Mg2ScPd2 (C2/m); r2SCAN meta-GGA; volume 17.6 Å³/atom
BaIrZnIn (R3m); PET-OMAD-S (machine-learned potential); volume 25.2 Å³/atom
LiNbO3-type MgTiO3 (R3c), -1% uniaxial strain along [11-20]; PET-OMat-S (machine-learned potential); volume 10.5 Å³/atom; vs measured: unstrained MgTiO3 (R-3): volume = 10.26 Å³/atom (diffraction)
PdIn2 (I4/mcm); optB88-vdW; volume 21.1 Å³/atom